DFT results

| formula | space group | functional | result | experiment |
|---|---|---|---|---|
| monoclinic Al2Ga5Zn4 | C2/m | DFT (r2SCAN) | absorption of a small sphere in water (400 to 700 nm) 4.4 μm²/μm³; absorption of a small sphere in water (700 to 1350 nm) 1.5 μm²/μm³ | - |
| tetragonal Al2FePd9 | P4/mmm | DFT (r2SCAN) | plasma frequency 3.27 eV; rms Fermi velocity 2.96 ×10⁵ m/s; resistivity times mean free path 15.8 ×10⁻¹⁶ Ω m²; lowest plasma frequency 2.14 eV; highest plasma frequency 3.71 eV; resistivity times mean free path along best axis 12.6 ×10⁻¹⁶ Ω m² | - |
| monoclinic CoNb2O6 (cobalt(II) niobate) | C2/m | r²SCAN+U | field gradient Vzz (Co) 9.50 ×10²¹ V/m²; field gradient's asymmetry (Co) 0.06; quadrupole coupling size (Co) 96.5 MHz; highest NQR line (Co) 20.7 MHz; field gradient Vzz (Nb) 7.40 ×10²¹ V/m²; field gradient's asymmetry (Nb) 0.57 | - |
| monoclinic Br9TeW | P21/m | r²SCAN+U+rVV10 | shear modulus 6.2 GPa; Young's modulus 15.8 GPa; Poisson ratio 0.28; density 4.82 g/cm³; hydrostatic bulk modulus 11.9 GPa; universal anisotropy index 1.5 | - |
| K3Y3ThTe8 | R-3m | r²SCAN+rVV10 | mean Bader charge (K) 0.80 e; mean Bader charge (Y) 1.88 e; mean Bader charge (Th) 2.07 e; mean Bader charge (Te) -1.26 e | - |
| FeCoCuGe2 | Pmma | DFT (r2SCAN) | magnetic moment 0.0 μB/atom | - |
| Cs2ThMo3O12 | Pnnm | r²SCAN shifted to the HSE06 gap | refractive index at 589 nm (along a) 1.90; refractive index at 589 nm (along b) 1.91; refractive index at 589 nm (along c) 1.91 | - |
| rhombohedral AgIn4MgSe8 | R3m | r²SCAN+rVV10 | volume 26 Å³/atom | - |
| monoclinic CeLiNaS3 | P21/m | DFT (r2SCAN) | volume 22 Å³/atom | - |
| V6CrFe | C2/m | DFT (r2SCAN) | formation energy 0.0 eV/atom | - |
| orthorhombic GeNiTe | Pmn21 | DFT (r2SCAN) | volume 19 Å³/atom | - |
| hexagonal La4MnOS6 | P63mc | DFT (r2SCAN) | electrons per atom (filled shells, O 2p) 4.7; band centre from the valence band top (filled shells, O 2p) -3.55 eV; electrons per atom (filled shells, S 3p) 4.7; band centre from the valence band top (filled shells, S 3p) -2.10 eV | - |
| LaCu2Ga5 | Immm | DFT (r2SCAN) | states at the Fermi level per eV per atom of its element (La 5d) 0.38; states at the Fermi level per eV per atom of its element (La 4f) 0.13; states at the Fermi level per eV per atom of its element (Cu 3d) 0.080; states at the Fermi level per eV per atom of its element (Ga 4s) 0.063; states at the Fermi level per eV per atom of its element (Ga 4p) 0.18 | - |
| HfCo | Immm | DFT (r2SCAN) | volume 16 Å³/atom | HfCo (Pm-3m): volume = 15.84 Å³/atom (diffraction) |
| hexagonal CuPdSb2Sr2 | P-6m2 | r²SCAN+rVV10 | mean Bader charge (Sr) 1.43 e; mean Bader charge (Pd) -0.82 e; mean Bader charge (Cu) -0.27 e; mean Bader charge (Sb) -0.88 e | - |
| monoclinic ClKO2V | P21/m | hybrid DFT (HSE06) | computed band gap 3.5 eV | - |
| Ti4C3Sb | P63/mmc | DFT (r2SCAN) | absorption of a small sphere in water (400 to 700 nm) 14 μm²/μm³; absorption of a small sphere in water (700 to 1350 nm) 5.6 μm²/μm³ | - |
| Co2Ni | C2/m | DFT (r2SCAN) | electrons per atom (filled shells, Co 3d) 7.8; band centre from the Fermi level (filled shells, Co 3d) -2.82 eV; electrons per atom (filled shells, Ni 3d) 8.8; band centre from the Fermi level (filled shells, Ni 3d) -2.51 eV | - |
| tetragonal PdPt12Zn3 | P4/mmm | DFT (r2SCAN) | mean interband ε2 from 800 to 2500 nm 68 | - |
| V8Mn2Fe | C2/m | DFT (r2SCAN) | states at the Fermi level per eV per atom of its element (V 3d) 0.48; states at the Fermi level per eV per atom of its element (Mn 3d) 0.31; states at the Fermi level per eV per atom of its element (Fe 3d) 0.30 | - |
| orthorhombic AgAuLa3 | Cmcm | DFT (r2SCAN) | computed band gap 0.0 eV | - |
| GeIrSe | P21/c | DFT (r2SCAN) | electron effective mass 0.52 m_e | - |
| Ca8PdIn2 | C2/m | DFT (r2SCAN) | formation energy -0.4 eV/atom | - |
| monoclinic Ag3MgSe6Y2 | C2/m | DFT (r2SCAN) | unscreened plasma energy of free electrons 2.12 eV; least unscreened plasma energy over polarisations 0.88 eV; lowest plasmon 15.51 eV; sunlight absorbed by an opaque piece 74 %; daylight through a 10 nm film 83 %; width of hyperbolic range 0.35 eV | - |